compound  symmetry  case  theory  remark  result  measured
trigonal Se2 Ta1 Te2 W1  P3m1  neutral Se on the Te site (site 4 of 4), 36-atom cell, μi = μi(pure element)  SevenNet-l3i5 (machine-learned potential)  doubtful: it includes the strain energy of another functional's geometry  defect formation energy -0.63 eV  -
2H-molybdenum(IV) sulfide  -  substitutional Ga on the Mo site, 1 of 8 replaced  rVV10  -  substitutional energy 4.49 eV  -
tetragonal Hf2 Ru1 Si2  P4/mbm  (100) surface plane, 15.6 Å thick layer  HSE12s  -  calculated band gap 0.00 eV  -
alpha-trizinc divanadate  -  substitutional C on the Zn site (site 2 of 2), 1 of 6 replaced  PBEsol0  -  calculated E_LUMO − E_HOMO 2.902 eV  -
orthorhombic Al3 Ga1 La2 Pd4  C222  -  hybrid DFT (HSE06)  -  DOS near EF (about ±0.4 eV) 0.525 states/eV per atom  -
rhombohedral F6 Mo1 Zn1  R3̄  (112̄0) surface plane, 5.2 Å thick layer  hybrid DFT (HSE06)  -  largest on-site spin moment 1.182 μ_B  -
orthorhombic Ba1 Co1 Si2  Pmmn  -  DFT-PBEsol  -  DOS near EF (about ±0.4 eV) 0.542 states/eV per atom  -
zinc-blende iron mononitride  -  -  HSE03  -  DOS near EF (about ±0.4 eV) 0.338 states/eV per atom  -
double perovskite Sr₂LuBiO₆  -  substitutional Hf on the Lu site, 1 of 4 replaced  WC  -  calculated largest spacing between adjacent energy levels near the Fermi level 2.149 eV; calculated E_LUMO − E_HOMO 0.000 eV  -
monoclinic Cr1 Ge2 Li1 O6  C2/c  -  rigid-ion Morse (force field)  -  average volume per atom 11.6 Å³ per atom  Cr1 Ge2 Li1 O6 (P21/c): volume = 10.79 Å³/atom (295 K, diffraction)
Ba3Ga2Ge2  Immm  (010) surface, 7.5 Å film  DFT (r2SCAN)  -  work function 3.25 eV  -
tetragonal Cu1 Ga1 Pt2 Sr1  I4̄m2  (100) surface plane, 6.3 Å thick layer  PBEsol+SOC  -  work function 3.83 eV  -
triclinic S2 Sb6 Te7  P1̄  neutral vacant Te site (site 2 of 4), 30-atom cell, μi = μi(pure element)  PET-OMAD-S+D3(BJ) (machine-learned potential)  -  defect formation energy 1.54 eV  -
tetragonal Ag1 F1 Pb1 Se1  P4/nmm  (100) surface plane, 12.3 Å thick layer  DFT (r2SCAN)  -  ionisation energy 4.95 eV  -
cubic F6 Fe1 Y1  Fm3̄m  (001) surface plane, 4.1 Å thick layer  DFT-PBEsol  -  ionisation energy 6.02 eV  -
orthorhombic As1 Ca1 O1 Sc1  Pmma  neutral As on the Ca site, 32-atom cell, μi = μi(pure element)  vdW-DF-cx  doubtful: it includes the strain energy of another functional's geometry  defect formation energy 5.02 eV  -
tetragonal B1 Ir1 N1 Sr1  P4/nmm  (100) surface plane, 9.4 Å thick layer  rMS-RPBEl  doubtful: it includes the strain energy of another functional's geometry  surface energy γ 1.49 J/m2  -
Cu4MoWSe8  I-4m2  -  MACE-MPA-0 (machine-learned potential)  doubtful: it includes the strain energy of another functional's geometry  formation energy from the elements -0.32 eV per atom  -
hexagonal Al3 Ca3 Ir1 Si2  P6̄2m  (101̄0) surface plane, 5.9 Å thick layer  DFT-PBEsol  -  DOS near EF (about ±0.2 eV) 1.221 states/eV per atom  -
monoclinic Cu1 F5 Hg1  C2/m  substitutional Cd on the Cu site, 1 of 4 replaced  PET-OMat-S (machine-learned potential)  -  substitutional energy -1.15 eV  -
monoclinic C1 Cr1 Mo1 Si2 Y2  Cm  substitutional W on the Cr site, 1 of 4 replaced  hybrid DFT (HSE06)  -  substitutional energy -0.97 eV  -
monoclinic Pt2 Se10 Sn1 V2  Cm  sheet, 1 layer thick  r2SCAN+D3(BJ)  -  formation energy from the elements -0.48 eV per atom  -
tetragonal Ir4 Mg3 Zr1  P4/mmm  -  HSEsol  -  DOS near EF (about ±0.4 eV) 0.277 states/eV per atom  -
orthorhombic Ac1 Na1 Pb2 S1 Se3  Imm2  -  DFT-PBEsol  -  average volume per atom 28.1 Å³ per atom  -
Hf3Se4  P-1  -  DFT (r2SCAN)  -  average volume per atom 21.8 Å³ per atom  -
tetragonal Ca1 Hf1 O8 V2  I4̄m2  neutral vacant O site (site 1 of 2), 36-atom cell, μi = μi(pure element)  DFT (r2SCAN)  -  defect formation energy 5.54 eV  -
hexagonal Al3 Nb2 Pd1  P6₃/mmc  (101̄0) surface plane, 13.5 Å thick layer  DFT-PBEsol  -  surface energy γ 2.21 J/m2  -
orthorhombic potassium monophosphide (KP)  P2₁2₁2₁  (100) surface plane, 12.0 Å thick layer  SCAN  -  conduction band minimum below the vacuum level 2.43 eV  -
Nb5BSi3  P63/mcm  Ga substituting for B, 1 in 4  DFT-PBEsol  -  DOS near EF (about ±0.4 eV) 0.463 states/eV per atom  -
triclinic O5 S1 Ta2 Zn1  P1  pair arrangement: intermediate  hybrid DFT (HSE06)  -  closest separation of the S atom pair 4.357 angstrom  -
orthorhombic Cu1 Rb2 S4 V1  Fddd  (010) surface plane, 16.6 Å thick layer  HSE12s  -  calculated direct band gap 2.007 eV  -
orthorhombic Au3 Mg8 Sn2  Cmmm  (010) surface plane, 13.7 Å thick layer  mBEEF  doubtful: it includes the strain energy of another functional's geometry  surface energy γ 0.81 J/m2  -